Simulation summary

r2SCAN+D4 run on Bi3S3O2 (space group I4/mmm, #139), biaxially strained by +2.4% in the (001) plane finished: V/N = 21 Å³ per atom; vs lab value: unstrained Bi3S3O2 (I4/mmm): volume = 20.31 Å³/atom (diffraction)
GGA-PBEsol run on Ni4Au (space group R-3m, #166) finished: V/N = 12 Å³ per atom
OFR2 run on Ti2NP (space group P6_3/mmc, #194) finished: V/N = 12 Å³ per atom
MACE-MPA-0+D3(BJ) (machine-learned potential) run on 2H-WS2 (space group P6_3/mmc, #194) finished: V/N = 18 Å³ per atom; vs lab value: volume = 17.68 Å³/atom (diffraction)
PBE0 run on Sr2ZnSbBi (space group Cmc21) finished: V/N = 33 Å³ per atom
r2SCAN+D3(BJ) run on ZrNbAs2 (space group P6_3mc, #186) finished: V/N = 19 Å³ per atom
DFT-LDA run on LiZn2AlO4 (space group I-42m, #121) finished: V/N = 11 Å³ per atom
optPBE-vdW run on cubic BaSnO3 (space group Pm-3m, #221) finished: V/N = 15 Å³ per atom; vs lab value: volume = 13.87 Å³/atom (diffraction)
rigid-ion Morse (force field) run on MgZn3O4 (space group P-4m2, #115), biaxially strained by +3% in the (001) plane finished: V/N = 12 Å³ per atom
GGA-PBEsol run on NaMgAs (space group P4/nmm, #129) finished: V/N = 23 Å³ per atom; vs lab value: volume = 23.26 Å³/atom (diffraction)
DFT-LDA run on ZrTaSe2Te2 (space group P3m1) finished: V/N = 24 Å³ per atom
PET-MAD-S 1.6 (machine-learned potential) run on Fr2K3Cl5 (space group C2/m) finished: V/N = 38 Å³ per atom